Ge3SeS5 [No. 146] (on the lattice of Pt3SeS5) was studied in HSE06+D3(BJ) (remark: doubtful: it relaxed to a cell whose proportions differ from the given one's by over 8%), where its calculated E_gap equals 0.00 eV.
Within PET-MAD-S 1.6 (machine-learned potential), In4Al2AsSb5 [No. 156] is found to have a heat of formation of -0.25 eV/atom.
Within PET-OMat-S (machine-learned potential), PdPt2As2 [No. 166] is found to have a G_VRH of 32.09 GPa, a Hill Young's modulus EH of 89.23 GPa, a single-crystal elastic constant C11 of 170.2 GPa, a single-crystal elastic constant C12 of 104.5 GPa, a single-crystal elastic constant C13 of 117.2 GPa and a single-crystal elastic constant C33 of 219.1 GPa.
platinum disulphide [No. 186] was studied in r2SCAN+D3(BJ), where its D_calc equals 7.494 g/cc, its mean nearest-neighbour distance equals 2.385 angstrom, its length of lattice vector a equals 3.537 angstrom, its cell length c equals 10.60 angstrom and its average distance from the Pt site to its 6 nearest neighbors equals 2.385 angstrom. Measurements on PtS2 (hexagonal, P-3m1) find a density of 7.85 g/cm³ (298 K).
Ba2HfS2Se2 [No. 139] (+1.2% biaxial strain in the (001) plane) was studied in PBEsol, where its strain energy equals 3.453 meV per atom and its avg. in-plane stress (+ = tension) equals 1.660 GPa.
InGaAlN3 [Cm] (+0.8% biaxial strain in the (010) plane) was studied in SevenNet-0 (machine-learned potential), where its strain energy equals 1.733 meV per atom and its avg. in-plane stress (+ = tension) equals 2.727 GPa.
Within PET-OMat-S (machine-learned potential), GaAl2AsN2 [P3m1] is found to have a heat of formation of -0.65 eV/atom.
Within PBEsol, CrRh2 [No. 71] (remark: not the ground state; doubtful; without LO-TO splitting) is found to have a highest phonon wavenumber at q = 0 (without LO–TO splitting) of 240 cm^-1.
Within HSEsol, LaGa6 [No. 123] is found to have a calculated E_gap of 0.00 eV.
LaCo2SiAs [No. 107] was studied in mBEEF (remark: doubtful: it includes the strain energy of another functional's geometry), where its heat of formation equals -0.76 eV/atom.
Ti3Bi [No. 223] was studied in PET-OMAD-S (machine-learned potential), where its G_VRH equals 27.81 GPa, its Hill Young's modulus EH equals 76.92 GPa, its single-crystal elastic constant C11 equals 194.0 GPa, its single-crystal elastic constant C12 equals 67.38 GPa, its single-crystal elastic constant C44 equals 14.84 GPa and its Hill-averaged Poisson ratio equals 0.383.
Within PBEsol, NiAu [No. 129] is found to have a lowest zone-center optical phonon frequency (negative if imaginary) of 77.17 cm^-1.
Within PBE0, Li3H2F [No. 164] is found to have a calculated E_gap of 6.15 eV.
Li2RuCl6 [No. 148] was studied in rVV10, where its single-crystal elastic constant C13 equals 9.79 GPa, its single-crystal elastic constant C33 equals 31.11 GPa, its single-crystal elastic constant C44 equals 6.94 GPa, its highest spin magnetic moment among all atomic sites equals 1.340 μ_B and its Hill-averaged Poisson ratio equals 0.276.
Ba2Al7Sn [P-4m2] was studied in AM05, where its DOS near EF (about ±0.2 eV) equals 0.264 states/eV per atom.
Within AM05, Mo4SnPN2 [No. 187] is found to have a DOS near EF (about ±0.2 eV) of 0.448 states/eV per atom.
In5AsSb4 [No. 160] was studied in r2SCAN+SOC, where its heat of formation equals -0.26 eV/atom.
Li2Tl2STeSe2 [P1] was studied in HSEsol, where its bulk modulus B equals 32 GPa.
MgNaAgSnS4 [No. 82] (+1.6% uniaxial strain along [001]) was studied in PET-OMat-S (machine-learned potential), where its average volume per atom equals 25.6 Å^3/atom.
RbBe2BO3F2 [No. 155] was studied in r2SCAN+D3(BJ), where its average volume per atom equals 12.2 Å^3/atom. When RbBe2BO3F2 (R32) is measured, the volume is 12.53 Å³/atom (293 K, diffraction).
Within r²SCAN, Ga2SSe2 [No. 8] (remark: without LO-TO splitting) is found to have a highest phonon wavenumber at q = 0 (without LO–TO splitting) of 332 cm^-1.
HfZrS3Se [No. 6] (-1% uniaxial strain along [001]) was studied in PET-OMat-S+D3(BJ) (machine-learned potential), where its average volume per atom equals 22.3 Å^3/atom.
Within PBEsol, In2GaAlSb2AsP [No. 8] is found to have a bulk modulus B of 57 GPa.
HfTi2InC [P4/mmm] was studied in PET-OMat-S (machine-learned potential) (remark: without LO-TO splitting), where its highest phonon wavenumber at q = 0 (without LO–TO splitting) equals 616 cm^-1.
Within r²SCAN, Ga2AlAs3 [No. 119] is found to have a lowest zone-center optical phonon frequency (negative if imaginary) of 74.10 cm^-1, a mean κ_lat (T = 300 K) of 36.23 W/m-K, a lattice contribution to the thermal conductivity normal to the c axis at 300 K of 39.40 W/m-K and an average lattice thermal conductivity of the isotopically pure crystal at 300 K of 36.88 W/m-K.
Within HSE06, Hf2ZnN [No. 166] (+2.4% biaxial strain in the (0001) plane) is found to have an average volume per atom of 16.1 Å^3/atom.
Within TM, CuPt [No. 51] is found to have a calculated E_gap of 0.00 eV.
TaAu2 [No. 139] was studied in HISS, where its average volume per atom equals 17.1 Å^3/atom.
RbKAuAs [No. 11] (-2.25% biaxial strain in the (010) plane) was studied in MACE-MPA-0 (machine-learned potential), where its strain energy equals 4.542 meV per atom and its avg. in-plane stress (+ = tension) equals -1.032 GPa.
Within WC, Rb2KCl3 [P-3m1] is found to have an average volume per atom of 33.7 Å^3/atom.
Within r²SCAN, ZrVC [No. 65] is found to have a heat of formation of -0.61 eV/atom.
KBe4Sb3 [No. 123] was studied in HSE06, where its average volume per atom equals 21.8 Å^3/atom.